When orthorhombic GaInSb<sub>2</sub> [No. 46] is calculated with PBEsol, the volumetric mass density is 5.665 g/cm³, the ⟨d<sub>NN</sub>⟩ is 2.693 angstrom, the a-axis length is 8.921 angstrom, the unit-cell parameter b is 8.930 angstrom and the unit cell dimension c is 12.60 angstrom.
When monoclinic Nb<sub>4</sub>AsP<sub>3</sub> [No. 5] (+2% (010) biaxial strain, out-of-plane dimension fixed) is calculated with PBEsol, the ⟨d<sub>NN</sub>⟩ is 2.557 angstrom, the shortest Nb nearest-neighbour distance is 2.536 angstrom and the longest Nb bond length in the first coordination shell is 2.605 angstrom.
We ran PET-OMat-S (machine-learned potential) on Sr2RhO4 [I4/mmm] (at 5 GPa) and found that its volume is 13.5 Å³ per atom.
When monoclinic Ge<sub>3</sub>Si<sub>2</sub>C<sub>3</sub> [No. 6] (biaxial ε<sub>∥</sub> = +2.4%, (100) plane) is calculated with PBEsol, the volume is 14.1 Å³ per atom.
When TaNbP2 [Imm2] is calculated with LDA (remark: without LO-TO splitting), the top zone-centre optical mode is 404 cm⁻¹.
We ran MACE-MPA-0+D3(BJ) (machine-learned potential) on Al3P2As [P3m1] and found that its minimum optical phonon frequency ω<sub>min</sub> at the Γ point (imaginary modes negative) is 80.06 cm⁻¹.
We ran r2SCAN on cubic perovskite SrFeO3 [Pm-3m] (spins ferromagnetic) (remark: doubtful: it includes the strain energy of another functional's geometry) and found that its heat of formation is -2.25 eV per atom.
When LaLiTi2O6 [P4/mmm] is calculated with MACE-MPA-0 (machine-learned potential), the Hill-averaged shear modulus G<sub>H</sub> is 87.00 GPa, the polycrystalline Young's modulus (Hill) is 226.5 GPa, the second-order elastic constant C<sub>11</sub> is 331.4 GPa, the second-order elastic constant C<sub>12</sub> is 101.3 GPa, the second-order elastic constant C<sub>13</sub> is 133.2 GPa and the second-order elastic constant C<sub>33</sub> is 314.5 GPa.
When zinc-blende InAs [F-43m] (+0.75% biaxial strain in the (110) plane) is calculated with SevenNet-l3i5 (machine-learned potential), the volume is 29.9 Å³ per atom. When unstrained InAs (F-43m) is measured, the volume is 27.79 Å³/atom (diffraction).
When 2H-SiC (initially wurtzite) is calculated with GFN1-xTB (tight binding), the energy relative to the P3m1 phase is -469.2 meV/atom.
We ran PBEsol on cubic CaF<sub>2</sub> (shear strain of +6.75% between the [001] and [110] directions) and found that its average electron effective mass is 0.55 mₑ.
When monoclinic WGeSiO<sub>6</sub> [No. 3] (under 6 GPa pressure) is calculated with LDA, the volume is 13.2 Å³ per atom.